First-principles data

Calculations on monoclinic wolframite-type CuWO4 in P2/c (+3% biaxial strain in the (010) plane) with r2SCAN (remark: not the ground state) yield a magnetic moment of 0.17 μB per atom.

With B3PW91, we obtain for orthorhombic CuCrO2 (cuprous chromite) in No. 63 (-3% uniaxial deformation along [100]) a magnetic moment of 0.00 μB per atom.

Calculations on cubic AlCoMnRu in No. 216 with r2SCAN yield a magnetic moment of 0.77 μB per atom.

As measured, unstrained Ni0.5Pt0.5 (alloy, Fm-3m) has a saturation moment per atom of 0.22 μB (average moment per atom). With AM05, we obtain for tetragonal NiPt in No. 123 (lattice parameters set to RuPt values) a magnetic moment of 0.56 μB per atom.

Calculations on monoclinic Mg2O4V in No. 12 with HISS yield a magnetic moment of 0.14 μB per atom.

With HSE06, we obtain for orthorhombic Ir2NbO8V in No. 71 a magnetic moment of 0.00 μB per atom.

With HSE06, we obtain for orthorhombic Mn2P2Sr in No. 69 a magnetic moment of 1.95 μB per atom.

Calculations on trigonal AuCoCu in No. 156 (+2% isotropic strain within the (11-20) plane) with r²SCAN+rVV10 yield a magnetic moment of 0.64 μB per atom.

With r2SCAN, we obtain for orthorhombic NiO2Sb in No. 20 (+3% uniaxial deformation along [100]) a magnetic moment of 0.26 μB per atom.

Calculations on orthorhombic Mn2Ni3RuSc2 in No. 69 with PBEsol yield a magnetic moment of 1.05 μB per atom.

With WC, we obtain for orthorhombic AuCuNi2 in No. 65 a magnetic moment of 0.15 μB per atom.

Calculations on Pb2MnO3 in Immm with PBEsol (remark: not the ground state) yield a magnetic moment of 0.55 μB per atom.

Experiment gives unstrained CoInMn2 (F-43m) a saturation moment per atom of 0.475 μB (polycrystal, 5 K, SQUID). Calculations on cubic CoInMn2 in No. 216 (-1.5% isotropic strain within the (111) plane) with r²SCAN+rVV10 (remark: not the ground state) yield a magnetic moment of 2.04 μB per atom.

Measurements on unstrained Co2GeMn (Fm-3m) find a saturation moment per atom of 1.267 μB (5 K, SQUID magnetometry). With HSE06, we obtain for Heusler Co2GeMn (-4.5% (001) biaxial strain, out-of-plane dimension fixed) a magnetic moment of 1.28 μB per atom.

With LDA, we obtain for tetragonal Ge2Mn2Y in No. 139 a magnetic moment of 0.69 μB per atom.

With r2SCAN, we obtain for MnFe3Co2Ni2 in C222 (remark: doubtful: it relaxed to a cell whose proportions differ from the given one's by over 8%) a magnetic moment of 2.17 μB per atom.